With GGA-PBEsol, we obtain for a thin film exposing the (100) face of Au3 Mn1 (approx. thickness 8 Å, Cu instead of the outermost Au) a theoretical band gap of 0.00 eV. With MS1, we obtain for Nb1 Ni2 (001) (space group I4/mmm) (7.8 Å slab) a surface energy of 2.62 J/m². With r²SCAN, we obtain for v(In) (q = 0) in Ca5 Cu2 In1 (space group Fmmm) (32-site supercell, all Δμ = 0 relative to the elemental phases) a formation energy of 2.02 eV. With MS0, we obtain for B4 Hf5 N4 Sn3 (space group Cm) a density of states within about 0.4 eV of the Fermi level of 0.240 states/eV per atom. Calculations on Cd1 P2 (space group Pna21) with M05 yield a theoretical widest gap near the Fermi level of 2.789 eV and a theoretical gap between filled and empty levels of 2.789 eV. In the lab, Cd1 P2 (P43212) shows a band gap of 2.02 eV (single crystal, 293 K). With GGA-PBEsol, we obtain for a thin film exposing the (110) face of Nb1 Ta1 V1 W1 (approx. thickness 11 Å, Ti instead of the outermost Nb) a work function of 4.73 eV. With r²SCAN, we obtain for Sn4 Zn1 (001) (space group Ccce) (9.8 Å slab) (remark: doubtful) a density of states within about 0.2 eV of the Fermi level of 0.362 states/eV per atom. Calculations on Se5 Sn6 (space group C2/m) with GGA-PBEsol yield a formation energy of -0.32 eV per atom. With GGA-PBEsol, we obtain for v(Ba) (q = 0) (4-fold site) in Ba4 In1 Mg1 (space group P4/mmm) (24-site supercell, all Δμ = 0 relative to the elemental phases) a formation energy of 1.42 eV. With r²SCAN+SOC, we obtain for Ge1 Hf4 N2 P1 (11-20) (space group P-6m2) (6.6 Å slab) (remark: doubtful: it includes the strain energy of another functional's geometry) a surface energy of 1.86 J/m². With GGA-PBEsol, we obtain for ordered Zr0.5Ti0.5Ni2 (space group Cmmm) a volume of 13.0 Å³ per atom. Calculations on Ge2 Hf1 Ru3 Si1 Zr2 (space group Amm2) with MACE-MPA-0 (machine-learned potential) yield a shear modulus (Hill average) of 88.23 GPa, a Young's modulus (Hill average) of 232.1 GPa, a highest zone-centre vibration of the computed cell of 386.5 cm⁻¹, a Poisson's ratio (Hill average) of 0.315, a longitudinal speed of sound in a polycrystal of 5.872 km/s and a transverse speed of sound in a polycrystal of 3.049 km/s. With SCAN+rVV10, we obtain for a freestanding sheet of Ge1 S1 Se1 (space group P21/c) (1-layer slab) an ionization energy of 6.31 eV. With LDA, we obtain for Au4 Mg2 Rh1 (space group I4/mmm) a density of states within about 0.4 eV of the Fermi level of 0.377 states/eV per atom. With r²SCAN+D3(BJ), we obtain for a freestanding sheet of ordered GaSe0.75S0.25 (space group Cm) (1-layer slab) an electron effective mass of 0.28 electron masses. With vdW-DF2, we obtain for Co1 Ga1 Mo1 (100) (space group I4mm) (11.0 Å slab) a density of states within about 0.2 eV of the Fermi level of 0.912 states/eV per atom, a spin polarisation near the Fermi level of -9.17 % and a largest spin moment on one atom of 1.003 μB. Calculations on Li(Co) (q = 0) in Co2 Li1 O4 (space group Fd-3m) (28-atom simulation cell) with vdW-DF-cx yield a density of states within about 0.4 eV of the Fermi level of 0.691 states/eV per atom, a spin polarisation near the Fermi level of -51.61 %, a net spin moment of the cell of 5.343 μB and a largest spin moment on one atom of 0.612 μB. Calculations on Ag5 Pt7 (100) (space group P2/m) (17.8 Å slab) with GGA-PBEsol yield a surface energy of 1.91 J/m². With GGA-PBEsol, we obtain for Ca3MgN (space group Pm-3m) a density of states within about 0.4 eV of the Fermi level of 0.688 states/eV per atom. With PET-OMat-S (machine-learned potential), we obtain for Ce2 In2 La1 (space group Imm2) a bulk modulus of 46 GPa. With r²SCAN-L, we obtain for Cd(Pd) in Ba1 Ca3 Pd1 (space group Pm-3m) (1 of 8 replaced) a density of states within about 0.4 eV of the Fermi level of 0.923 states/eV per atom. With optB86b-vdW, we obtain for defect wurtzite HC2N3 (110) (3.9 Å slab) an electron affinity of 3.87 eV. With HSE, we obtain for Ni(Hf) in CdI2-type HfSe2 (1 of 18 replaced) a theoretical widest gap near the Fermi level of 0.790 eV and a theoretical gap between filled and empty levels of 0.790 eV. Measurements on HfSe2 (P-3m1) find a band gap of 1.13 eV (n-type). Calculations on Na(Zr) (site 1 of 2) in Hf2 N5 Nb1 Zr2 (space group C2) (1 of 6 replaced) with r²SCAN yield a substitution energy of 1.37 eV. With GGA-PBEsol, we obtain for a neutral Sb-on-Al antisite (next to 2 As and 2 Sb) in Al3AsSb2 (space group I-4m2) (54-atom cell) a theoretical gap between filled and empty levels of 0.105 eV. With GGA-PBEsol, we obtain for As3 Be2 Sb1 Si1 Sn1 (space group P1) an electron effective mass of 0.27 electron masses. Calculations on a thin film exposing the (0001) face of Cu1 Pd3 (with a thickness of about 9 Å) with GGA-PBEsol yield a lattice constant a of 5.364 Å, a mean distance to the nearest neighbour of 2.662 Å and a height between the outermost atoms of 6.641 Å. Calculations on Mo3CoNi2Si3 (space group Imm2) with MS-B86bl yield a density of states within about 0.2 eV of the Fermi level of 0.797 states/eV per atom. With LAK, we obtain for a freestanding sheet of Pt1 S8 Sn3 (space group R-3m) (2-layer-thick film) an ionization energy of 6.89 eV. With GGA-PBEsol, we obtain for Cd3 Mg1 Se6 Zn2 (space group Cm) a theoretical widest gap near the Fermi level of 0.881 eV and a theoretical gap between filled and empty levels of 0.881 eV. Calculations on a thin film exposing the (110) face of As1 Co1 V1 (approximately 8 Å thick, indexed in the unit cell of the ordered structure) with r²SCAN (remark: doubtful) yield a largest spin moment on one atom of 1.880 μB. With r²SCAN0, we obtain for N substituting for O (site 3 of 7) in K2Mo2O7 (space group P-1) (1 in 28) a theoretical widest gap near the Fermi level of 3.814 eV, a theoretical gap between filled and empty levels of 3.814 eV, a net spin moment of the cell of 1 μB and a largest spin moment on one atom of 0.707 μB.